CdV2(P2O7)2 (P-1): calculated and measured properties

Volume
- calculated, PBE+U: 12.57 Å³/atom
- calculated, PBEsol+U: 11.82 Å³/atom
- calculated, DFT-PBE: 12.39 Å³/atom
- calculated, r²SCAN+U: 11.91 Å³/atom
- calculated, SevenNet-l3i5 (machine-learned potential): 12.58 Å³/atom
- lab: 11.79 Å³/atom (diffraction)